Calculated properties

PET-OMAD-S (machine-learned potential) run on Ti3MoC4 [I4/mmm] finished: formation energy per atom = -0.76 eV/atom
r²SCAN+SOC run on Rh5MgAl4 [P4/mmm] finished: formation energy per atom = -1.07 eV/atom
PBEsol run on Pd4Ag2ZnGa [P4/mmm] (remark: without LO-TO splitting) finished: highest Γ-point phonon frequency = 231 cm⁻¹
PBEsol run on PuO [R-3m], +0.8% [1-100] uniaxial strain (remark: doubtful) finished: calculated VBM–CBM gap = 0.00 eV
PET-MAD-S 1.6+D3(BJ) (machine-learned potential) run on BiAt3 [R-3] finished: single-crystal elastic constant C44 = 6.43 GPa, Poisson's ratio (Hill) = 0.302
HSE06 run on VPt4 [C2/m], using the VAu4 cell parameters finished: mean density of states in a window of roughly ±0.4 eV centred on EF = 0.907 states/eV per atom
PBEsol run on ordered Zr0.5Ti0.5N [C2], (010) plane strained biaxially by -3% finished: V/N = 10.2 Å³ per atom
MN15-L run on Zr2IrNi3Si4 [P-4m2], (001) plane strained biaxially by +0.5% finished: mean density of states in a window of roughly ±0.2 eV centred on EF = 0.365 states/eV per atom
BEEF-vdW run on Ga7AlP4As4 [R3m] finished: calculated VBM–CBM gap = 1.11 eV
rSCAN run on C49 zirconium disilicide finished: mean density of states in a window of roughly ±0.2 eV centred on EF = 0.236 states/eV per atom
PBEsol+SOC run on UFeS3 [Cmcm], +1.6% uniaxial strain along [001] finished: calculated VBM–CBM gap = 0.00 eV
EAM (force field) run on Al [R-3m], at 5 GPa finished: V/N = 15.4 Å³ per atom; vs measured: Al (Fm-3m) at ambient pressure: volume 16.60 Å³/atom (diffraction)